FrTl2Cl3 [I4/mmm] by DFT (PBEsol) → mean atomic volume 36.0 Å3/atom
YZrTiNi9 [R3m] by hybrid DFT (HSE06) → mean atomic volume 13.0 Å3/atom
Ta2VN3 [R32] by DFT (r2SCAN) → mean atomic volume 10.1 Å3/atom
Ru5NiIr5Co [Imm2] by PET-OMat-S (machine-learned potential) → mean atomic volume 13.7 Å3/atom
cubic antiperovskite Ca3GeO [Pm-3m] by DFT-LDA → mean atomic volume 19.5 Å3/atom [experiment: volume = 21.14 Å³/atom (diffraction)]
CaCuAs [P-62m] by DFT (r2SCAN) → mean atomic volume 18.8 Å3/atom
Cs2PbCl2Br2 [I4/mmm] by hybrid DFT (HSE06) → mean atomic volume 42.1 Å3/atom
HgZnSSe [R3m] by PET-OMAD-S (machine-learned potential) → mean atomic volume 23.7 Å3/atom
Pd2P [Fm-3m] by DFT (PBEsol) → mean atomic volume 15.0 Å3/atom
Cd2Sn4SeS5 [Amm2] by r2SCAN+rVV10 → mean atomic volume 23.7 Å3/atom
CaAu4Cd2 [I4/mmm] by DFT (r2SCAN) → mean atomic volume 20.3 Å3/atom
ordered GaP0.5Sb0.5 [C2/m] by DFT (PBEsol) → mean atomic volume 19.7 Å3/atom